## CuScCl4 (space group P2/m), on the lattice of CuInCl4
r²SCAN results
remark: doubtful
hole effective mass (harmonic mean over directions): 2.409 mₑ

## MnSe (space group F-43m), spins alternating (001) planes
GGA-PBE results
computed band gap E_g: 0.84 eV
measured: MnSe (F-43m): band gap = 3.4 eV (film)